Computed values

GW (G₀W₀@PBE) predicts that Ga₂In₂P₃As in Pm has a theoretical lowest direct band-gap energy E_dir of 1.262 eV.
r2SCAN gives PdCs₂F₆ in Fm3̄m (+2% uniaxial strain along [111]) a theoretical lowest direct band-gap energy E_dir of 2.791 eV.
PBE gives Sr2TiSnO6 in I4/m (+2% uniaxial strain along [001]) a theoretical lowest direct band-gap energy E_dir of 2.780 eV.
PW91 predicts that SnHf₂O₆ in P3̄m1 (at 10 GPa) has a theoretical lowest direct band-gap energy E_dir of 3.328 eV.
PBEsol predicts that AlGaCu₂O₄ in P3̄m1 has a theoretical lowest direct band-gap energy E_dir of 2.115 eV.
MS2 gives hexagonal AlYO₃ a theoretical lowest direct band-gap energy E_dir of 4.175 eV.
r2SCAN gives a sheet of BiSbSeTe₂ a theoretical lowest direct band-gap energy E_dir of 1.244 eV.
HSE03 predicts that TiHfSrBaO₆ in Pmmm (+2% biaxial strain in the (100) plane, other dimensions held) has a theoretical lowest direct band-gap energy E_dir of 3.678 eV.
non-SCC DFTB (tight binding) predicts that w-BN in P63mc (-0.75% biaxial strain in the (0001) plane) has a theoretical lowest direct band-gap energy E_dir of 8.729 eV. Experimentally, BN (hexagonal (layered), P63/mmc) has a smallest direct gap of 6.42 eV (film, 300 K, photocurrent excitation spectroscopy).
PBE+D3(BJ) predicts that a sheet of ZnCl₂ has a theoretical lowest direct band-gap energy E_dir of 4.658 eV.
optB88-vdW predicts that SiGe in C2/m has a theoretical lowest direct band-gap energy E_dir of 0.516 eV.
HSE06@PBE gives SnGeSe₂ in Pmc2₁ a theoretical lowest direct band-gap energy E_dir of 1.201 eV.
PBEsol gives Mg4SeTe3 in I-42m a theoretical lowest direct band-gap energy E_dir of 2.199 eV.
r2SCANh gives TiO₂ in P3₂21 a theoretical lowest direct band-gap energy E_dir of 4.823 eV. Experiment gives TiO2 (anatase, I41/amd) a smallest direct gap of 3.5 eV.
HSE06@PBE predicts that Sn₃ZnO₄ in P4mm (on the lattice of CdSn3O4) has a theoretical lowest direct band-gap energy E_dir of 2.345 eV.
r2SCAN gives Cd₆SSe₅ in Cm a theoretical lowest direct band-gap energy E_dir of 1.054 eV.